Benchmark for CdC4N2H4Cl2 (C2/m)

Volume: lab: 12.78 Å³/atom (295 K, diffraction) | calculated: r²SCAN+rVV10 12.6 Å³/atom; DFT-PBEsol 12.99 Å³/atom; r²SCAN+SOC 13.19 Å³/atom; hybrid DFT (HSE06) 14.25 Å³/atom; PET-OMat-S (machine-learned potential) 14.17 Å³/atom; DFT (r2SCAN) 13.19 Å³/atom